At the r2SCAN+rVV10 level, LiCuO2 (space group P2_1/c, monoclinic) shows a static dielectric constant of 16.3. At the r2SCAN level, diaspore (AlO(OH)) (space group Pnma) shows a volume of 7.3 Å3/atom. In experiments on it, the volume is 7.38 Å³/atom (diffraction). According to r2SCAN, from the optical spectrum, Mg2AuAl3 (space group P6_3/mmc, hexagonal) has a plasma frequency of the conduction electrons of 5.09 eV. At the r2SCAN+rVV10 level, Rb2SnTe5 (space group I4/mcm, tetragonal) shows an electron density-of-states effective mass of 0.53 m_e, a smallest principal value of the conduction-band effective mass tensor of 0.42 m_e, an electron effective mass in the heaviest direction of 0.46 m_e, an energy separation to the next conduction band at the CBM of 0.26 eV, a density of states effective mass of holes mdh of 1.14 m_e and an effective hole mass mh* along the direction of smallest mass of 0.43 m_e. According to r2SCAN, Hg6(PF6)Te4F3 (space group R3) has a volume of 29.6 Å3/atom. At the r2SCAN+rVV10 level, LuAgSe2 (space group R3m, rhombohedral) shows a net magnetic moment μ of 0.00 μB per atom. According to r2SCAN, Rb2ZnO2 (space group Cmcm) has an enthalpy of formation of -1.35 eV atom⁻¹. According to r2SCAN, ThIrGa (space group P-62m, hexagonal) has a net magnetic moment μ of 0.00 μB per atom.